Simulation summary

SnPb4S3Se2 in I4/mmm was studied in HSE, where its theoretical bandgap equals 0.49 eV.
Within HSE06+D3, ordered Ga0.75Al0.25Se0.5S0.5 in P3m1 (+2.4% axial strain in the [1-100] direction) is found to have a theoretical bandgap of 2.03 eV.
orthorhombic MnAl6 ([001], [100] shear strain component = +3.6%) was studied in HSE, where its theoretical bandgap equals 0.00 eV. Measurements on unstrained MnAl6 (Cmcm) find a band gap of 0 eV (metallic, no gap).
Within PBEsol+DMFT, BaLaFe2O6 in P4/mmm is found to have a theoretical bandgap of 0.00 eV.
C6Cl4Te6Ru2 in C2/m (at 2 GPa) was studied in DD-RSH-CAM, where its theoretical bandgap equals 1.97 eV.
Within HSE12, HfMoS2Te2 in P-6m2 is found to have a theoretical bandgap of 0.00 eV.
ordered Ca3Sn0.5Si0.5O in P4/mmm was studied in r²SCANh, where its theoretical bandgap equals 0.56 eV.
Within HSE, Ni2CuSn in P4/mmm (at the lattice parameters of Pd2CuSn) is found to have a theoretical bandgap of 0.00 eV.
CsInVCl6 in P312 (AFM ↑↑↓↓) was studied in DFT-LDA, where its theoretical bandgap equals 0.30 eV.
Ru2IrO6 in P-3m1 (+1.6% isotropic strain within the (0001) plane) was studied in HSE, where its theoretical bandgap equals 0.00 eV.
Within PBEsol+SOC, Cu2LaYS4 in I-4m2 is found to have a theoretical bandgap of 0.55 eV.
KC2N2I in C2/m (+1% axial strain in the [010] direction) was studied in HSE, where its theoretical bandgap equals 5.91 eV.
TiNb2Pb in P42/mmc was studied in LDA (VWN), where its theoretical bandgap equals 0.00 eV.
Rb2CdGeTe4 in I-42m was studied in HSE, where its theoretical bandgap equals 1.52 eV.
Nb2MoReSe8 in P3m1 (-3% isotropic strain within the (0001) plane) was studied in GFN1-xTB (tight binding) (remark: doubtful: it relaxed to a cell whose proportions differ from the given one's by over 8%), where its theoretical bandgap equals 0.00 eV.
SbInO3 in Cm was studied in DSH, where its theoretical bandgap equals 5.22 eV.
Within rev-vdW-DF2, POI3 in Pmn21 (under uniaxial strain of +1.5% in the [001] direction, other dimensions fixed) is found to have a theoretical bandgap of 1.70 eV.
GaAl6P2As5 in Imm2 was studied in HSE, where its theoretical bandgap equals 2.10 eV.
Within M06-SX, ZrNbSi2Sb2 in P4mm is found to have a theoretical bandgap of 0.00 eV.
HgCr2O4 in I41/amd was studied in HLE17, where its theoretical bandgap equals 2.10 eV.
CuCoSnSe4 in Imma was studied in BEEF-vdW (remark: doubtful: the gap is so narrow that the bands may be crossed or inverted), where its theoretical bandgap equals 0.02 eV.
Within GGA-PBEsol, tetragonal YOF is found to have a theoretical bandgap of 5.03 eV. Experiment gives YOF (R-3m) a band gap of 7.2 eV (powder).
Within GW (G0W0@r²SCAN), SrCaSnO4 in Cmcm is found to have a theoretical bandgap of 4.93 eV.
Mg2MoO5 in Cmcm (at 10 GPa) was studied in GGA-PBEsol, where its theoretical bandgap equals 1.66 eV.